monoclinic sodium carbonate, under biaxial strain of +1.2% in the (100) plane / HSE06@PBE / calculated band-gap energy: 5.6 eV
rutile SnO2 (P42/mnm), +2.4% biaxial strain in the (110) plane / GW (G₀W₀@PBE) / calculated band-gap energy: 1.0 eV [experimental value: unstrained SnO2 (P42/mnm): band gap = 3.59 eV]
NbMoSe3Te (#156) / r²SCAN+rVV10 / calculated band-gap energy: 0.0 eV
ordered Mg0.25Zn0.75O (#9) / rSCAN / calculated band-gap energy: 1.8 eV [experimental value: Mg0.25Zn0.75O (alloy, wurtzite, P63mc): band gap = 3.8 eV (film, 300 K, optical absorption)]
Al4SnO8 (#12), under biaxial strain of +0.75% in the (001) plane / DFT (PBEsol) / calculated band-gap energy: 3.5 eV
LuTa3O9 (#11), under biaxial strain of -0.75% in the (100) plane / HSE06@PBE / calculated band-gap energy: 5.4 eV
Cs2FCl (R-3m), -1.2% biaxial strain in the (0001) plane / DFT-LDA / calculated band-gap energy: 4.6 eV
SrHF (strontium hydride fluoride) (#216), cell parameters taken from BaHF / DFT (PBEsol) / calculated band-gap energy: 4.3 eV